{"formula": "CsBeAs", "sg": "#187", "xc": "HSE06", "remark": "doubtful: it includes the strain energy of another functional's geometry", "energy relative to the C2/m structure [meV/atom]": 110.5}
{"formula": "MoCuAl2", "sg": "#123", "xc": "LDA", "bulk modulus [GPa]": 172}
{"formula": "Nb6PtGa", "sg": "#200", "xc": "PET-OMat-S (machine-learned potential)", "formation energy [eV per atom]": -0.30}
{"formula": "Rb2AgRhH6", "sg": "P-3m1", "xc": "mBEEF", "volume [Å³ per atom]": 16.9}
{"formula": "LaNiSb2", "sg": "P4/nmm", "case": "-0.5% biaxial strain in the (110) plane", "xc": "PBEsol+DMFT", "theoretical band gap [eV]": 0.00}
{"formula": "CdAl4As4Se", "sg": "#160", "xc": "SCAN", "electron effective mass [electron masses]": 0.34}
{"formula": "Ga2CS", "sg": "#122", "case": "-3.6% (100) biaxial strain, out-of-plane dimension fixed", "xc": "HSEsol", "theoretical smallest direct gap [eV]": 2.180}
{"formula": "HfAlB4", "sg": "P6/mmm", "case": "2 + 2 superlattice", "xc": "PBEsol", "resistivity from phonons at 300 K (in the basal plane) [μΩ cm]": 9.468, "resistivity from phonons at 300 K (along c) [μΩ cm]": 16.75, "electron-phonon coupling constant λ": 0.341, "electrons' mean free path at 300 K [nm]": 15.75}
{"formula": "InAu2AsS4", "sg": "#1", "xc": "PBEsol", "electron effective mass [electron masses]": 0.48}
{"formula": "epsilon-InSe", "xc": "LDA", "theoretical smallest direct gap [eV]": 0.201, "experiment": "band gap 1.31 eV (4 K, near-band-edge photoluminescence peak)"}
{"formula": "In5GaAs2Sb4", "sg": "#156", "xc": "r2SCAN", "remark": "without LO-TO splitting", "highest zone-center phonon [cm⁻¹]": 240}
{"formula": "RbLi2F3", "sg": "#71", "xc": "r2SCAN", "formation energy [eV per atom]": -3.06}
{"formula": "CsKCd2AsP", "sg": "#12", "xc": "PET-MAD-S 1.6 (machine-learned potential)", "shear modulus (Hill average) [GPa]": 20.41, "Young's modulus (Hill average) [GPa]": 50.14, "highest zone-centre vibration of the computed cell [cm⁻¹]": 280.1, "energy of mixing from CsKCd2P2 and CsKCd2As2 in the P-3m1 structure [meV/atom]": 1.920, "Poisson's ratio (Hill average)": 0.228, "longitudinal speed of sound in a polycrystal [km/s]": 3.610}
{"formula": "CrNi5", "sg": "Cmmm", "xc": "vdW-DF-cx", "density of states within about 0.2 eV of the Fermi level [states/eV per atom]": 1.496, "spin polarisation near the Fermi level [%]": 21.11, "largest spin moment on one atom [μB]": 1.255}
{"formula": "Cu2SiS3", "sg": "Imm2", "case": "-0.75% biaxial strain in the (010) plane", "xc": "r²SCAN+rVV10", "volume [Å³ per atom]": 17.1}
{"formula": "K2Ca2AsP", "sg": "#115", "xc": "PET-OMat-S (machine-learned potential)", "elastic constant C44 [GPa]": 5.88, "Poisson's ratio (Hill average)": 0.343, "longitudinal speed of sound in a polycrystal [km/s]": 4.344, "transverse speed of sound in a polycrystal [km/s]": 2.125, "elastic Debye temperature [K]": 223.0}
{"formula": "Au5Se", "sg": "#189", "xc": "vdW-DF2", "volume [Å³ per atom]": 21.2}
{"formula": "Sr2ZnAl6", "sg": "#12", "case": "in the Ca2ZnAl6 lattice", "xc": "HISS", "density of states within about 0.2 eV of the Fermi level [states/eV per atom]": 0.276}
{"formula": "Al6P3SbAs2", "sg": "Cm", "xc": "PBEsol", "remark": "without LO-TO splitting", "highest zone-center phonon [cm⁻¹]": 429}
{"formula": "InGa3P3As", "sg": "#160", "case": "-1.5% (0001) biaxial strain, out-of-plane dimension fixed", "xc": "PBEsol", "remark": "without LO-TO splitting", "highest zone-center phonon [cm⁻¹]": 371}
{"formula": "PbSi2Ge3", "sg": "#156", "xc": "optB88-vdW", "formation energy [eV per atom]": 0.22}
{"formula": "CoSnF6", "sg": "#148", "xc": "LDA", "remark": "doubtful: it relaxed to a cell whose proportions differ from the given one's by over 8%", "largest spin moment on one atom [μB]": 2.631}
{"formula": "Ga2C", "sg": "P63/mmc", "xc": "LDA", "density of states within about 0.2 eV of the Fermi level [states/eV per atom]": 0.101}
{"formula": "ScAg3As2O8", "sg": "#12", "case": "uniaxial strain ε = +3% along [010]", "xc": "r2SCAN", "energy relative to the unstrained cell [meV/atom]": 4.445, "uniaxial stress, positive in tension [GPa]": 3.564}
{"formula": "Ti4VPd3", "sg": "#123", "xc": "HISS", "theoretical band gap [eV]": 0.00}
{"formula": "Be3CdZn3Te7", "sg": "#160", "xc": "LDA", "remark": "doubtful: it includes the strain energy of another functional's geometry", "formation energy [eV per atom]": -0.31}
{"formula": "Ti2N", "sg": "#166", "xc": "LDA", "formation energy [eV per atom]": -1.55, "experiment": "Ti2N (P42/mnm): formation enthalpy -397.4 kJ/mol, or -1.373 eV/atom (handbook value quoted as experimental)"}
{"formula": "In2SnTe5", "sg": "#1", "xc": "HSE06", "volume [Å³ per atom]": 41.0}
{"formula": "Ca3AsBrCl2", "sg": "P4/mmm", "xc": "GAM", "hole mass (harmonic mean over directions) [m_e]": 0.431, "shear modulus (Hill average) [GPa]": 23.09, "Young's modulus (Hill average) [GPa]": 56.68, "elastic constant C11 [GPa]": 73.04, "elastic constant C12 [GPa]": 13.10}
{"formula": "Cs3Au2I", "sg": "Immm", "case": "on the lattice of Cs3Au2Br", "xc": "LDA", "remark": "without LO-TO splitting", "highest zone-center phonon [cm⁻¹]": 130}
{"formula": "CsPdBr3", "sg": "#12", "case": "+3% (100) biaxial strain", "xc": "r²SCAN+D3(BJ)-ATM", "lowest optical phonon at the zone centre (negative if imaginary) [cm⁻¹]": 22.72, "mean electronic relative permittivity": 3.561, "long-wavelength refractive index (mean over directions)": 1.887}
{"formula": "Ba2Y2Ag2S4TeSe", "sg": "#38", "xc": "r2SCAN", "mean electronic relative permittivity": 6.034, "long-wavelength refractive index (mean over directions)": 2.456}